DFT results

Crystal & System & expt. & Theory & Calculated E$_{g}$^dir [eV] \\
\hline
CdI2-type HfSe$_{2}$ & +3% (0001) biaxial strain & unstrained HfSe2 (1T, P-3m1): smallest direct gap = 2.02 eV (reflectivity) & HSEsol & 1.870 \\